Computed values

With PBE, we obtain for LaY2ScO6 (space group R3) a mh* (harmonic average over directions) of 2.015 mₑ and a mixing enthalpy with respect to R3 Y3ScO6 and R3 La3ScO6 of -7.181 meV/atom.

Calculations on the (010) surface of GeSiO4 (space group Cmmm) (9.2 Å film) with HSE06@PBE yield a calculated minimum direct energy gap of 4.061 eV.

With LDA, we obtain for a free-standing 2D crystal of AlOCl (aluminum oxychloride) (space group Pmmn, orthorhombic) (1 layer) a calculated bandgap of 6.12 eV.

Calculations on Mg2S3Zn (space group I-4m2, tetragonal) with PBEsol yield a mass density of 2.720 g/cc, a mean nearest-neighbour distance of 2.389 Å and a mean nearest-neighbour (NN) distance of magnesium for a coordination number of 4 of 2.435 Å.

With PBE0@PBE, we obtain for a sheet of PbCdTe2 (space group R3m) (1 layer) (remark: doubtful) an E_vac − E_CBM of 4.03 eV.

Calculations on a (100) slab of HgS2SeZn2 (space group Imm2, orthorhombic) (3.9 Å film) with PBEsol yield an ionisation energy of 5.81 eV.

Measurements on CdS (P63mc) find an electron affinity of 4.5 eV (approximate value). Calculations on the (110) surface of zinc-blende CdS (space group F-43m) (16.5 Å film) with WC yield an E_vac − E_CBM of 4.41 eV.

With LDA, we obtain for ordered AlSe0.75S0.25 (space group P3m1, trigonal) a calculated largest spacing between adjacent energy levels near the Fermi level of 1.100 eV and a calculated energy of the lowest unoccupied state relative to the highest occupied state of 1.100 eV.

With LDA, we obtain for a (11-20) slab of anti-CdCl2-type diyttrium carbide (3.6 Å film) a mean density of states in a window of roughly ±0.2 eV centred on EF of 0.962 states/eV per atom.

Calculations on a (100) slab of β-GaInO3 (12.7 Å film) with PBEsol yield an E_vac − E_CBM of 4.96 eV.

With LDA, we obtain for a (11-20) slab of CaF6Sr2 (space group P-3m1, trigonal) (7.9 Å film) an ionisation energy of 6.95 eV.

With PBEsol, we obtain for a film with its surfaces parallel to the (001) planes of Fe2NiO3 (about 13 Å thick, with Cu for the outermost Fe) a magnetic moment of 1.05 Bohr magnetons per atom.

Calculations on a (100) slab of O4TiW (space group I-4m2, tetragonal) (3.9 Å film) with PET-OMAD-S (machine-learned potential) yield a surface energy per unit area of 0.87 J/m².

When bulk ZrRe2 (P63/mmc) is measured, the band gap is 0 eV (a metal, no gap). Calculations on the (10-10) surface of ZrRe2 (space group P63/mmc) (13.7 Å film) with r2SCAN yield a calculated bandgap of 0.00 eV.

Calculations on a (100) slab of AsGa6P3Sb2 (space group C2, monoclinic) (12.3 Å film) with HSE06@PBE yield a calculated bandgap of 1.43 eV.

With r2SCAN, we obtain for a (110) slab of PbZn (space group Pm-3m, cubic) (15.5 Å film) a mean density of states in a window of roughly ±0.2 eV centred on EF of 0.487 states/eV per atom.

With PBEsol, we obtain for HfTi3Si4 (space group Pm) a lattice parameter along the a axis of 5.035 Å, a lattice parameter b of 3.653 Å, a lattice parameter c of 6.567 Å and a lattice parameter β (conventional cell) of 90.54 °.

With PBE+D3(BJ), we obtain for W3MoSe4Te4 (space group Cm) a calculated largest spacing between adjacent energy levels near the Fermi level of 0.668 eV and a calculated energy of the lowest unoccupied state relative to the highest occupied state of 0.668 eV.

Calculations on the (110) surface of LiIn (space group Pm-3m) (9.4 Å film) with PBEsol (remark: doubtful) yield a mean density of states in a window of roughly ±0.2 eV centred on EF of 0.270 states/eV per atom.

With r²SCAN+rVV10, we obtain for bromine on a lattice site in trigonal selenium (1 in 27) (remark: doubtful: it includes the strain energy of another functional's geometry) an energy of substitution of 0.50 eV.

Calculations on Cs2H6Pt (space group Fm-3m, cubic) with PBEsol yield a calculated largest spacing between adjacent energy levels near the Fermi level of 3.766 eV and a calculated energy of the lowest unoccupied state relative to the highest occupied state of 3.766 eV.

Calculations on TiBrCl3 (space group P1) with PBE+D3(BJ) yield a mixing enthalpy with respect to C2/c TiCl4 and C2/c TiBr4 of 2.479 meV/atom.

With LAK, we obtain for CaGe2 (calcium digermanide) (space group P-3m1, trigonal) (remark: doubtful: it includes the strain energy of another functional's geometry) a heat of formation of -0.39 eV per atom.

Calculations on a (010) slab of NbSi2Ti (space group Immm, orthorhombic) (8.9 Å film) with rev-vdW-DF2 yield a mean density of states in a window of roughly ±0.2 eV centred on EF of 0.646 states/eV per atom.

With MACE-MPA-0 (machine-learned potential), we obtain for ordered Mg0.125Cd0.125Zn0.75O (space group Cm, monoclinic) a bulk modulus B of 117 GPa.

With PBE+D3(BJ), we obtain for a selenium-on-iodine substitution (site 1 of 2) in β-bismuth monoiodide (1 in 12) (remark: doubtful) an energy of substitution of 0.96 eV.

With PBEsol, we obtain for B2 MnPd a magnetic moment of 2.20 Bohr magnetons per atom.

With PBEsol, we obtain for the (0001) surface of hexagonal Gd2O3 (space group P-3m1) (11.7 Å film) an ionisation energy of 5.85 eV.

With HSE06@PBE, we obtain for a (11-20) slab of ordered Mg0.5Cd0.5Te (space group R3m, rhombohedral) (4.6 Å film) an E_vac − E_CBM of 3.10 eV.

With PBEsol, we obtain for ordered Cd0.5Zn0.5GeO3 (space group R3, rhombohedral) a volume of 10.9 Å³/atom.

With PBEsol, we obtain for ScInGa2O6 (space group Cm) (remark: doubtful) a mh* (harmonic average over directions) of 1.924 mₑ.

Calculations on ordered Hf0.5Zr0.5Se2 (space group C2/m, monoclinic) with optB88-vdW yield a mh* (harmonic average over directions) of 0.305 mₑ.